Calculated properties

Ti$_2$FeRh$_5$B$_2$ in P4/mbm, #127, Cu substitutional on Rh (14-fold site), on 1 of 20 sublattice sites | DFT-HSE06 | density of states within about 0.4 eV of the Fermi energy: 0.282 states/eV per atom | spin polarisation near the Fermi level: 0.94 % | net spin magnetic moment per cell: 16.83 μ_B | highest spin magnetic moment among all atomic sites: 3.482 μ_B
TiCoAl in P63/mmc, Ga substituting for Al (site 1 of 2), 1 in 12 | HISS (remark: doubtful: the average over energy may be far from the value at the Fermi level itself, and can even change the other way) | density of states within about 0.4 eV of the Fermi energy: 0.175 states/eV per atom
ScIn$_2$GaO$_6$ in Cm, #8, neutral O vacancy (next to 3 In and 2 Sc), pure-element reservoirs, 30-atom supercell | MACE-MPA-0 (machine-learned potential) | E$_f$: 4.81 eV
MAX-phase Ti$_2$GaC, Ge substitutional on C, on 1 of 8 sublattice sites | DFT-PBEsol | density of states within about 0.4 eV of the Fermi energy: 0.427 states/eV per atom
BaCrS$_2$ in P4/nmm, #129, (100) face, t$_{film}$ = 11.4 Å | TASK | density of states within about 0.2 eV of the Fermi energy: 0.255 states/eV per atom | spin polarisation near the Fermi level: 100 % | highest spin magnetic moment among all atomic sites: 3.999 μ_B
Ti3Ta3C4Si2 in P-3m1, neutral Ta vacancy (6-fold site), 48-atom cell | r2SCAN-L | density of states within about 0.4 eV of the Fermi energy: 0.323 states/eV per atom
TiRhP in P-62m, (10-10) surface, 21.5 Å film | HSEsol (remark: doubtful: it includes the strain energy of another functional's geometry) | E$_{surf}$: 2.73 J m-2
Cd$_2$SnS$_2$Se in P3m1, #156, (11$\bar{2}$0) face, t$_{film}$ = 7.9 Å | r2SCAN+D3(BJ) | ionization potential (IP): 4.63 eV
ZrS3 in P21/m, Cu substituting for S (site 1 of 3), 1 in 24 | rVV10 | energy of substitution: 1.34 eV
Al$_2$Sn$_2$Si$_2$O$_{11}$ in P$\bar{1}$, #2 | r2SCAN+D3(BJ) | conduction-band effective mass: 0.51 mₑ
β-indium monoselenide, Nb substitutional on In, on 1 of 16 sublattice sites | DD-PBE0 | calculated width of the largest electronic gap close to E$_F$: 0.970 eV | calculated HOMO-LUMO gap: 0.970 eV | net spin magnetic moment per cell: 2 μ_B | highest spin magnetic moment among all atomic sites: 1.293 μ_B [measured: undoped InSe (P63/mmc): band gap = 1.34 eV (single crystal, 17 K, optical absorption edge)]
YZnRhGe$_2$ in I$\bar{4}$m2, #119, (100) face, t$_{film}$ = 6.0 Å | DFT-HSE06 | calculated VBM–CBM gap: 0.00 eV
La2Te5 in P21/m, Se substituting for Te (site 5 of 5), 1 in 20 | HSE06+D3(BJ) | density of states within about 0.4 eV of the Fermi energy: 0.189 states/eV per atom
Mg$_4$Cu$_2$Zn in R$\bar{3}$m, #166, (0001) face, t$_{film}$ = 7.0 Å | r2SCAN+D3(BJ)-ATM | E$_{surf}$: 1.01 J m-2
CsLi$_2$H$_6$N$_3$ in Cmcm, #63 | DFT-HSE06 | calculated width of the largest electronic gap close to E$_F$: 3.612 eV | calculated HOMO-LUMO gap: 3.612 eV
Zr$_6$RhAl$_2$ in P$\bar{6}$2m, #189, neutral Al vacancy, supercell size: 27 atoms | DFT-r2SCAN | average outward movement of the atoms coordinating the defect site: -0.044 Å | largest displacement of a host atom: 0.312 Å